DFT results

Experimentally, HfCo2 (Fd-3m) has a formation enthalpy of -118.2 kJ/mol (298 K, direct synthesis calorimetry).
Task: estimate the PET-OMATPES (a learned potential that was trained on r²SCAN), at its own relaxed structure and not DFT's result for C15 HfCo2 (space group Fd-3m).
Answer: heat of formation -0.29 eV/atom

Task: estimate the revPBE result for C15 CaAl2 (space group Fd-3m).
Answer: single-crystal elastic constant C33 106 GPa, single-crystal elastic constant C44 38.3 GPa and single-crystal elastic constant C66 38.3 GPa

Measurements on LiH (Fm-3m) find a shear modulus of 36 GPa (isotropic average of measured elastic constants), a Young's modulus of 79.3 GPa (polycrystal, 298 K, 7Li isotope, Voigt average of single-crystal constants, ultrasound), a Poisson's ratio of 0.086 (polycrystal, 298 K, 7Li isotope, ultrasound), a C11 of 67.5 GPa (NaCl type, single crystal, 298 K, 7Li isotope, ultrasonic) and a C12 of 15 GPa (single crystal, ultrasonic).
Task: estimate the PBE0 result for LiH (space group Fm-3m).
Answer: shear modulus (isotropic average) 45.0 GPa, Young's modulus (isotropic average) 96.4 GPa, isotropic Poisson's ratio 0.0706, single-crystal elastic constant C11 87.0 GPa, single-crystal elastic constant C12 12.6 GPa and single-crystal elastic constant C13 12.6 GPa

As measured, KTaO3 (Pm-3m) has a smallest direct gap of 4.15 eV (295 K, spectroscopic ellipsometry).
Task: estimate the B3LYP result for KTaO3 (space group Pm-3m).
Answer: theoretical minimum direct band gap 4.50 eV

Task: estimate the GGA-PBE result for Rh2FeSn (space group I4/mmm).
Answer: spin moment per Rh atom 0.40 μ_B and spin moment per Fe atom 3.16 μ_B

Experimentally, CsYZnSe3 (Cmcm) has a volume of 29.82 Å³/atom (153 K, diffraction).
Task: estimate the optB86b-vdW result for CsYZnSe3 (space group Cmcm).
Answer: cell volume per atom 29.6 A^3/atom

Q: What does AFQMC give for huanzalaite (magnesium tungstate) (with r2SCAN cell and atomic positions)?
A: The cohesive energy is 6.15 eV/atom.

Q: What does HSEsol give for WOF4 (space group P-1) (remark: it relaxed far from the starting structure)?
A: The theoretical minimum direct band gap is 6.56 eV.

Experimentally, LaNi (Cmcm) has a = 3.907, b = 10.81, c = 4.396 Å (on the paper's own axes).
Task: estimate the BEEF-vdW result for LaNi (space group Cmcm).
Answer: lattice constant a 3.873 Å, b lattice parameter 10.870 Å and c-axis length 4.462 Å

Measurements on TmTe (Fm-3m) find a volume of 27.67 Å³/atom (diffraction).
Q: What does BLYP give for rock-salt thulium monotelluride (4f electrons not frozen in the core)?
A: The cell volume per atom is 33.6 A^3/atom.

As measured, ScPO4 (I41/amd) has a volume of 10.43 Å³/atom (diffraction).
Q: What does GGA-PBEsol give for xenotime-type scandium phosphate?
A: The cell volume per atom is 10.4 A^3/atom.

In the lab, ZrRu (Pm-3m) shows a formation enthalpy of -150 kJ/mol (calorimetry).
Q: What does HSE give for B2 ZrRu (space group Pm-3m)?
A: The heat of formation is -0.89 eV/atom.

Experiment gives SrO2 (I4/mmm) a = 3.54, c = 6.55 Å (C11, CaC2 type).
Q: What does MS2 give for strontium peroxide (SrO2) (space group I4/mmm)?
A: The lattice constant a is 3.527 Å and the c-axis length is 6.730 Å.

In experiments on Ag8SnSe6 (Pmn21), the band gap is 0.8 eV (powder, optical absorption).
Task: estimate the HSE result for β-Ag8SnSe6 (remark: it relaxed far from the starting structure).
Answer: theoretical minimum direct band gap 0.74 eV

Task: estimate the r²SCAN0 result for sursassite (Mn2Al3Si3O11(OH)3).
Answer: theoretical band-gap energy 6.55 eV

Task: estimate the optB86b-vdW result for stannite copper cobalt tin sulfide.
Answer: spin moment per Co atom 1.88 μ_B